Q: What does HSE06@PBE give for orthorhombic hafnium silicate [Cmmm]?
A: The calculated lowest direct bandgap is 3.735 eV.

Task: estimate the PBE0@PBE result for La5YO9 [P3m1] (+1.5% biaxial strain in the (11-20) plane) (remark: doubtful).
Answer: calculated lowest direct bandgap 6.592 eV

Q: What does HSE06@PBE give for trigonal ordered W₀.₇₅Mo₀.₂₅Se₁.₅Te₀.₅ [P3m1] (+1.5% biaxial strain in the (0001) plane)?
A: The calculated lowest direct bandgap is 1.580 eV.

Q: What does B3LYP+D3(BJ)-ATM give for cubic perovskite yttrium orthoaluminate?
A: The calculated lowest direct bandgap is 5.481 eV.

Q: What does DFT (PBE) give for GeSi2N4 [P21/m] (+3% biaxial strain in the (001) plane)?
A: The calculated lowest direct bandgap is 3.618 eV.

Task: estimate the DFT-LDA result for trigonal ordered ZnS₀.₅Se₀.₅ [P3m1] (+1% biaxial strain in the (0001) plane).
Answer: calculated lowest direct bandgap 1.330 eV

Task: estimate the B3PW91 result for w-boron nitride [P6₃mc] (-0.75% biaxial strain in the (0001) plane).
Answer: calculated lowest direct bandgap 10.29 eV
When BN (hexagonal (layered), P63/mmc) is measured, the smallest direct gap is 6.42 eV (film, 300 K, photocurrent excitation spectroscopy).

Task: estimate the HSE06 hybrid DFT result for AlBN2 [Amm2] (at 0.5 GPa).
Answer: calculated lowest direct bandgap 4.019 eV

Q: What does HSE06@PBE give for a sheet of In5GaSe6?
A: The calculated lowest direct bandgap is 2.203 eV.

Q: What does GLLB-SC give for a two-dimensional structure of aluminum monoselenide (+1.5% uniaxial strain along a shortest lattice vector, other dimensions held)?
A: The calculated lowest direct bandgap is 3.860 eV.

Task: estimate the HSE06@PBE result for monoclinic ordered Ba₀.₅Ca₀.₅Mg₂As₂ [P2/m].
Answer: calculated lowest direct bandgap 1.819 eV

Task: estimate the GLLB-SC result for trigonal ordered MgS₀.₅Se₀.₃₇₅Te₀.₁₂₅ [P3m1].
Answer: calculated lowest direct bandgap 3.054 eV

Q: What does DFT (PBEsol) give for rhombohedral ordered Sc₀.₄In₀.₂Al₀.₄N [R3̄m] (+2% uniaxial strain along [0001])?
A: The calculated lowest direct bandgap is 2.095 eV.

Task: estimate the PBE+D3 result for a sheet of As4S3Se3.
Answer: calculated lowest direct bandgap 0.960 eV

Task: estimate the PBE+D3(BJ) result for Ga2AlN3 [Cm] (+1.5% uniaxial strain along [100]).
Answer: calculated lowest direct bandgap 2.571 eV
In the lab, Ga2AlN3 (alloy, P63mc) shows a band gap of 4.09 eV (film, photoluminescence peak).

Q: What does HSE06 hybrid DFT give for CSi7 [P-4m2]?
A: The calculated lowest direct bandgap is 0.443 eV.